First-principles data

Within LDA (VWN), CuAuAgSn2 [P3m1] is found to have a calculated band gap of 0.0 eV.
Within LDA, NbO2 [Pa-3] is found to have a density of states within about 0.4 eV of the Fermi level of 0.843 states/eV per atom.
Within r2SCAN, Ca2Ge4Se3S3 [P2/m] is found to have a lowest optical phonon at the zone centre (negative if imaginary) of -101.7 cm⁻¹.
Within r2SCAN+D3(BJ), AgAuAl2O4 [C2] is found to have a density of 5.494 g/cm³, a mean distance to the nearest neighbour of 1.843 Å, a lattice constant a of 6.633 Å, a lattice constant b of 8.311 Å, a lattice constant c of 5.105 Å and a β of the conventional cell of 114.8 °.
cubic MgMn2O4 was studied in PBEsol+DMFT, where its largest lasting moment of a d shell in the paramagnet equals 3.891 μB and its largest instantaneous moment of a d shell equals 3.966 μB.
Within SCAN, CaSnC2O6 [R-3] is found to have an onset of strong absorption (10 per μm) of 4.043 eV, a reflectance at 589 nm of 10.49 %, a refractive index at 589 nm of 1.958, an extinction coefficient at 589 nm of 0.000, a refractive index at 193 nm of 2.141 and an extinction coefficient at 193 nm of 0.689.
Within G0W0+BSE, LaAlP2O6 [R-3m] (remark: doubtful) is found to have a binding energy of the lowest direct exciton of 1.288 eV, an energy of the lowest bright exciton of 4.555 eV and a refractive index at 589 nm with excitons of 2.051.
Within PBEsol, CaLaNi4Ge4 [P4/mmm] is found to have a density of states within about 0.2 eV of the Fermi level of 0.756 states/eV per atom, a shear modulus (Hill average) of 41.62 GPa, a Young's modulus (Hill average) of 110.8 GPa, an elastic constant C11 of 188.5 GPa, an elastic constant C12 of 59.22 GPa and an elastic constant C13 of 82.06 GPa.
Within OFR2, Li2TlGaSe4 [Aem2] is found to have a hole mass (harmonic mean over directions) of 0.782 m_e.
CF4 phase II (at 4 GPa) was studied in HSE06+D3, where its volume equals 10 Å³ per atom. Experiment gives CF4 (C2/c) at ambient pressure a volume of 13.32 Å³/atom (diffraction).
TiIr2 [Cmmm] was studied in OFR2, where its density of states within about 0.2 eV of the Fermi level equals 0.601 states/eV per atom.
Within HSE06, ScInS2 [P63/mmc] (-0.5% biaxial strain in the (10-10) plane) is found to have a calculated smallest direct gap of 2.192 eV, a hole mass (harmonic mean over directions) of 0.287 m_e, an energy relative to the unstrained cell of 0.404 meV/atom and a mean in-plane stress, positive in tension of -0.579 GPa.
Within PBEsol, Ge3SeTe2 [I4/mmm] is found to have an extinction coefficient at 193 nm of 2.093.
1T-CrTe2 [P-3m1] was studied in r2SCAN+rVV10, where its magnetic moment equals 0.9 μB per atom. When it is measured, the saturation moment per atom is 0.7 μB (magnetisation).
Within r2SCAN+rVV10, FeV2TeS5 [Cm] is found to have a volume of 19 Å³ per atom.
Ba3BiAs4 [Immm] was studied in optB88-vdW, where its lowest optical phonon at the zone centre (negative if imaginary) equals 44.96 cm⁻¹.